orthorhombic CuYBaTe₃ in Cmcm; HSE06 hybrid DFT; computed band gap: 1.23 eV
trigonal Sr₆N₃H₂I in P3̄m1; HSE06 hybrid DFT; computed band gap: 2.82 eV
hexagonal CuNi₄Lu in P6̄m2; DFT (PBE); computed band gap: 0.00 eV
Pd3BrCl5 in P1; HSE06 hybrid DFT; computed band gap: 2.04 eV
orthorhombic CrCs₂Cl₄ in Cmce; r²SCAN+U+rVV10; computed band gap: 1.54 eV
triclinic Ba₅Se₃H₂F₁₀ in P1; r²SCAN+rVV10; computed band gap: 1.56 eV
tetragonal Au₄AgI₅ in P4̄2₁m; HSE06 hybrid DFT; computed band gap: 2.19 eV
orthorhombic LuF₃, non-spin-polarized; r2SCAN meta-GGA; computed band gap: 8.26 eV
LiNbN2 in P21/m, start: r²SCAN; GW (G0W0@r²SCAN); computed band gap: 2.03 eV
magnesite (MgCO3) in R-3c; DD-RSH-CAM; computed band gap: 10.15 eV
orthorhombic CdB₂O₄ in Pca2₁; r²SCANh; computed band gap: 4.93 eV
tetragonal InTlS₂ in I4/mcm; HSEsol; computed band gap: 1.25 eV; vs lab value: InTlS2 (C2/c): band gap 2.2 eV (indirect)
monoclinic Mo₂NbRbS₃ in P2₁/m; DFT (PBE); computed band gap: 0.00 eV
monoclinic NaSbS₂, start: r²SCAN; GW (G0W0@r²SCAN); computed band gap: 1.80 eV; vs lab value: band gap 1.73 eV (monoclinic, powder, 300 K, UV-Vis diffuse reflectance)
tetragonal CuYK₂Sb₂ in P4̄m2; r2SCAN meta-GGA; computed band gap: 1.29 eV
monoclinic ThRaBr₆ in C2/c; HSE06 hybrid DFT; computed band gap: 5.01 eV